DFT results

Task: estimate the AM05 result for YPbPS (No. 123).
Answer: density of states within about 0.2 eV of the Fermi level 0.057 states/eV per atom

Q: What does Tersoff (force field) give for Ge₃Si (No. 160) (-0.75% biaxial strain in the (0001) plane)?
A: The lowest optical phonon at the zone centre (negative if imaginary) is 121.5 cm⁻¹.

Task: estimate the PET-OMAD-S (machine-learned potential) result for B2 NiAl (No. 221).
Answer: bulk modulus 156 GPa
As measured, it has a bulk modulus of 158 GPa.

Task: estimate the DFT-PBE result for hcp Cu (P63/mmc) (remark: without LO-TO splitting).
Answer: highest zone-center phonon 245 cm-1

Q: What does DFT-HSE06 give for Cu₂O (No. 224)?
A: The calculated smallest direct gap is 2.134 eV.
When it is measured, the band gap is 2.17 eV (cuprite).

Q: What does DFT-PBEsol give for Ba2SrZr3O9 (Cmmm)?
A: The volume is 14 Å³/atom.

Task: estimate the GW (G0W0@PBEsol) result for AlIn₃P₄ (No. 215) (+2% uniaxial strain along [110]).
Answer: calculated smallest direct gap 1.678 eV
Measurements on AlIn3P4 (alloy, P63mc) find a band gap of 2.05 eV (nanostructure, 300 K, cathodoluminescence).

Task: estimate the DFT-PBE result for NbWO₄ (No. 31) (+3.6% biaxial strain in the (001) plane).
Answer: density of states within about 0.4 eV of the Fermi level 0.483 states/eV per atom, energy relative to the unstrained cell 26.41 meV/atom and mean in-plane stress, positive in tension 9.958 GPa

Q: What does DFT-PBE give for Cd₂MnS₂Se (No. 156) (remark: not the ground state)?
A: The hole mass (harmonic mean over directions) is 0.235 m_e and the largest spin moment on one atom is 4.339 μB.

Q: What does MACE-MPA-0 (machine-learned potential) give for SrAg4CdO4 (C2)?
A: The bulk modulus is 33 GPa.

Q: What does DFT-PBE give for InGa₃Sb₃As (No. 156)?
A: The density of states within about 0.2 eV of the Fermi level is 0.067 states/eV per atom.

Q: What does r2SCAN+D3(BJ) give for trigonal Te (remark: without LO-TO splitting)?
A: The highest zone-center phonon is 137 cm-1.
In experiments on it, the highest zone-centre phonon is 140 cm⁻¹ (trigonal, 300 K, Raman scattering).

Q: What does SevenNet-0 (machine-learned potential) give for Ba3Ti2SnO9 (Cmmm) (-2.4% uniaxial strain along [100])?
A: The energy relative to the unstrained cell is 6.121 meV/atom and the uniaxial stress, positive in tension is -6.036 GPa.

Task: estimate the PET-OMat-S (machine-learned potential) result for CdZnO2 (R3m) (-1% biaxial strain in the (0001) plane).
Answer: lowest optical phonon at the zone centre (negative if imaginary) 63.85 cm⁻¹

Q: What does DFT-r2SCAN give for ScAu₂FeO₄ (No. 12) (-1% biaxial strain in the (001) plane)?
A: The lattice constant a is 5.427 Å, the lattice constant b is 3.111 Å, the lattice constant c is 12.29 Å, the density is 8.943 g/cm³, the mean distance to the nearest neighbour is 2.055 Å and the shortest distance from Fe to its first shell of neighbours is 2.050 Å.

Q: What does DFT-PBEsol give for Sn₄Ge₉Si₃ (No. 156) (+3% uniaxial strain along [0001], other dimensions held)?
A: The mean distance to the nearest neighbour is 2.517 Å, the shortest distance from Si to its first shell of neighbours is 2.446 Å and the longest distance from Si to its first shell of neighbours is 2.576 Å.